Simulation summary

WMoTe4 (Pmmn), 2D form, 2L
functional: HSE06@PBE
calculated energy gap: 1.41 eV

CuInHfO4 (Imma)
functional: vdW-DF-cx
remark: doubtful: a reported test of magnetic order or of stability may not show what is said of it
calculated energy gap: 0.54 eV

Co2AlBi (P21)
functional: DFT-PBE
calculated energy gap: 0.00 eV

ilmenite lithium metaniobate
functional: GW (G₀W₀@PBE)
calculated energy gap: 5.71 eV
experimental value: LiNbO3 (R3c): optical gap 3.85 eV (single crystal, congruent composition, absorption edge at 322 nm)

hafnium(III) nitride (HfN) (P63/mmc), (10-10) facet, thickness t = 5.5 Å
functional: rVV10
calculated energy gap: 0.00 eV
experimental value: bulk HfN (Fm-3m): band gap 0 eV (a metal, no gap)

A-type yttrium sesquioxide
functional: DFT-PBE
calculated energy gap: 4.19 eV
experimental value: Y2O3 (Ia-3): band gap 5.6 eV (approximate value)

indium metal (In) (P63/mmc), (0001) facet, thickness t = 8.1 Å
functional: DFT-PBEsol
calculated energy gap: 0.00 eV
experimental value: bulk In (phase not stated): band gap 0 eV (a metal, no gap)

Ag6SbAsO8 (P23)
functional: DFT-r2SCAN
calculated energy gap: 0.00 eV

InGaO3 (R32)
functional: RPBE
calculated energy gap: 1.13 eV
experimental value: InGaO3 (β-Ga2O3 type, C2/m): band gap 3.3 eV (approximate)

columbium carbide (NbC), thin (001)-oriented layer, thickness ≈ 11 Å, V substituted for the outermost Nb
functional: DFT-PBE
calculated energy gap: 0.00 eV

AlB2-type ZrB2 (P6/mmm), (11-20) surface, 9.4 Å film
functional: WC
calculated energy gap: 0.00 eV

4H-stannic sulfide, 2D form, 2L
functional: DFT-r2SCAN
calculated energy gap: 1.76 eV
experimental value: bulk SnS2 (4-layer polytype, P63mc): band gap 2.22 eV (optical absorption)

HfSnS4, sheet
functional: DFT-HSE06
calculated energy gap: 1.13 eV

NaCl, (001) film, about 14 Å thick
functional: DFT (LDA)
calculated energy gap: 5.07 eV

Al7P3Sb3As (P1)
functional: DFT-PBE
calculated energy gap: 1.23 eV

tetragonal strontium titanium trioxide
functional: PBEsol+U
calculated energy gap: 2.32 eV
experimental value: band gap 3.25 eV (perovskite, single crystal, 8 K, time-gated photoluminescence)

Pb2SSe (R-3m)
functional: DFT-HSE06
calculated energy gap: 0.95 eV
experimental value: PbS0.5Se0.5 (alloy, Fm-3m): band gap 0.33 eV (300 K)

InGa4P5 (Cm), (010) surface, 3.9 Å film
functional: DFT-PBEsol
calculated energy gap: 1.76 eV

B2 TaMo
functional: DFT (LDA)
calculated energy gap: 0.00 eV

Ge2BiSb3Te8 (Cm), 2D form, 1L
functional: HSE06@PBE
calculated energy gap: 0.68 eV

hafnium zirconate (HfZrO4) (P21/m)
functional: HSE06@PBE
calculated energy gap: 6.23 eV

Hf4C2N (F222)
functional: DFT-PBE
calculated energy gap: 0.00 eV

GaAs, (10-10) film, about 10 Å thick
functional: DFT-PBE
calculated energy gap: 1.09 eV

SiTe2 (I-42d)
functional: PBE0@PBE
calculated energy gap: 2.02 eV

CsRbTiF6(11-20) (P3m1), thickness t = 6.0 Å
functional: DFT-HSE06
calculated energy gap: 7.17 eV

InGaSe2 (P3m1), 2D form, 1L
functional: PBE0@PBE
calculated energy gap: 3.01 eV

In2Ga2AsSb3 (Amm2)
functional: DFT-HSE06
remark: doubtful: the step to a band edge, which was taken from another method's bands, may not hold here
calculated energy gap: 0.00 eV

matlockite-type BaFCl (P4/nmm)
functional: HSE06@PBE
calculated energy gap: 6.86 eV

NiFe, thin (110)-oriented layer, roughly 9 Å in thickness, a {100} face of the cubic parent, outermost iron substituted with ruthenium
functional: optB86b-vdW
calculated energy gap: 0.00 eV

GeTiO3 (R-3), 2D form, 2L
functional: rev-vdW-DF2
calculated energy gap: 1.41 eV

NaLiTaNbO6 (R3)
functional: DFT-r2SCAN
calculated energy gap: 4.70 eV

In2PSb(11-20) (R-3m), thickness t = 3.9 Å
functional: RPBE+D3
calculated energy gap: 0.00 eV